DFT results

* ZrHf4C4 (space group I4/m): N12 calculated bandgap energy 0.0 eV
* AgCsBr2 (space group P4/nmm): PET-OMAD-S (machine-learned potential) cell volume per atom 34 Å^3/atom [measured: AgCsBr2 (Cmcm): volume = 33.86 Å³/atom (diffraction)]